Computed values

Q: What does r2SCAN meta-GGA give for chalcopyrite CuGaTe2 [I-42d] (-3% uniaxial strain along [110])?
A: The volume per atom is 26.9 Å³/atom.

Task: estimate the PET-OMat-S (machine-learned potential) result for aluminum thiophosphate [I-4] (+0.5% (001) biaxial strain).
Answer: orientation-averaged phonon thermal conductivity at room temperature 7.352 W/(m K), κ_ph(300 K) perpendicular to the c axis 7.308 W/(m K), c-axis phonon thermal conductivity κ_ph at room temperature 7.440 W/(m K) and average κ_L at room temperature (isotopically pure) 7.405 W/(m K)

Q: What does optB86b-vdW give for SrPdMnSi2 [F222]?
A: The magnetic moment is 0.50 Bohr magnetons per atom.

Q: What does MACE-MPA-0 (machine-learned potential) give for LaCePt2In6 [Amm2]?
A: The Γ-point frequency of the computational cell's topmost phonon branch is 197.1 cm⁻¹.

Task: estimate the r2SCAN meta-GGA result for chalcopyrite MgSiAs2 [I-42d] (+1.6% biaxial strain in the (100) plane).
Answer: energy difference ΔE with respect to the unstrained lattice 3.553 meV atom⁻¹ and ⟨σ_∥⟩ (tension positive) 1.511 GPa

Q: What does DFT (PBEsol) give for CaPbS2 [C2/m]?
A: The E_f is -1.37 eV/atom.

Task: estimate the GW (G0W0@PBEsol) result for Sr4HfPbO8 [P2/m].
Answer: theoretical band gap 3.13 eV

Q: What does HSE06+D3 give for GaCl2I [P-1] (under 0.5 GPa)?
A: The volume per atom is 32.2 Å³/atom.

Task: estimate the HSE06 hybrid DFT result for Si5C3 [R3m].
Answer: theoretical band gap 0.00 eV

Task: estimate the r²SCANh result for RbBrF2 [R-3m].
Answer: theoretical band gap 4.37 eV

Q: What does HISS+SOC give for Ba3LaY3O9 [R3] (remark: doubtful: it includes the strain energy of another functional's geometry)?
A: The enthalpy of mixing ΔH_mix from the R3 end members Ba3Y4O9 and Ba3La4O9 is 4.020 meV atom⁻¹.

Task: estimate the DFT (PBEsol) result for SrNiAuZn2 [Cmcm] (remark: doubtful).
Answer: enthalpy of mixing ΔH_mix from the I4/mmm end members SrAu2Zn2 and SrNi2Zn2 -11.16 meV atom⁻¹

Task: estimate the PET-MAD-S 1.6 (machine-learned potential) result for CaYAu2Zn2 [C2/m].
Answer: volume per atom 21.2 Å³/atom

Q: What does r2SCAN meta-GGA give for Au2Cu [P4/nmm]?
A: The N(E) within ~0.2 eV of E_F is 0.282 states/eV per atom.

Task: estimate the HSE06 hybrid DFT result for cadmium indium telluride [I4/m] (remark: without LO-TO splitting).
Answer: highest phonon wavenumber at q = 0 (without LO–TO splitting) 189 cm⁻¹
When CdIn2Te4 (I-42m) is measured, the highest zone-centre phonon is 169 cm⁻¹ (infrared reflectivity).

Task: estimate the r2SCAN meta-GGA result for Ge3Si2 [R-3m] (+4.5% (0001) biaxial strain).
Answer: frequency of the lowest Γ-point optical mode (negative values denote imaginary frequencies) 55.35 cm⁻¹

Q: What does HSE06 hybrid DFT give for MgCdTe2 [R3m] (-1% uniaxial strain along [0001])?
A: The volume per atom is 34.3 Å³/atom.

Q: What does rVV10 give for TaWMo2S8 [P3m1] (+1.5% (0001) biaxial strain)?
A: The frequency of the lowest Γ-point optical mode (negative values denote imaginary frequencies) is 16.20 cm⁻¹.

Task: estimate the r2SCAN meta-GGA result for Mg2OS [Cm].
Answer: average Mg-site bond length (first coordination sphere) 2.101 Å

Q: What does HSE12 give for Fe3PdP [Pm-3m]?
A: The magnetic moment is 1.85 Bohr magnetons per atom.

Task: estimate the GAM result for BiTaS4 [I4_1/a].
Answer: theoretical minimum direct energy gap 1.161 eV

Q: What does r2SCAN meta-GGA give for SbGeSi6 [R3]?
A: The volume per atom is 20.2 Å³/atom.

Task: estimate the r2SCAN meta-GGA result for AlB7N8 [P3m1] (+1% (0001) biaxial strain).
Answer: strain perpendicular to the (0001) plane -0.154 %

Task: estimate the HSEsol result for NiAlGe [F-43m] (+0.8% strain applied along the [110] axis).
Answer: theoretical band gap 0.00 eV

Task: estimate the HSE06 hybrid DFT result for GaAl3BP5 [R3m] (constrained to the GaAl3BAs5 lattice).
Answer: theoretical band gap 1.35 eV

Q: What does r²SCAN+rVV10 give for h-BN [P63/mmc] (+1.5% shear strain between [11-20] and [1-100])?
A: The mean distance to the closest neighbouring atom is 1.438 Å, the shortest center-to-vertex distance in the N coordination polyhedron is 1.438 Å and the maximum distance from N to its first-shell neighbors is 1.449 Å.

Task: estimate the HSE12s result for TaNiSi [F-43m].
Answer: volume per atom 14.7 Å³/atom

Task: estimate the HSE06 hybrid DFT result for 3R β-CuCNS.
Answer: theoretical band gap 3.54 eV
In the lab, CuCNS (R3m) shows a band gap of 3.6 eV (beta, hexagonal (rhombohedral), powder, UV-visible absorption).

Task: estimate the TPSS result for LiLaS2 [I4_1/amd].
Answer: electron band mass 0.76 m_0

Task: estimate the PBEsol+D3(BJ) result for orthorhombic silicon disulfide (+3% strain along the [100] axis, no transverse cell relaxation) (remark: doubtful: it relaxed to a cell whose proportions differ from the given one's by over 8%).
Answer: energy difference ΔE with respect to the unstrained lattice 1.038 meV atom⁻¹ and σ (uniaxial, tension positive) 0.569 GPa

Q: What does r2SCAN meta-GGA give for MgHgS2 [Cm]?
A: The volume per atom is 24.2 Å³/atom.

Q: What does DFT (PBEsol) give for Ag7Cu [Fm-3m] (remark: without LO-TO splitting)?
A: The highest phonon wavenumber at q = 0 (without LO–TO splitting) is 197 cm⁻¹.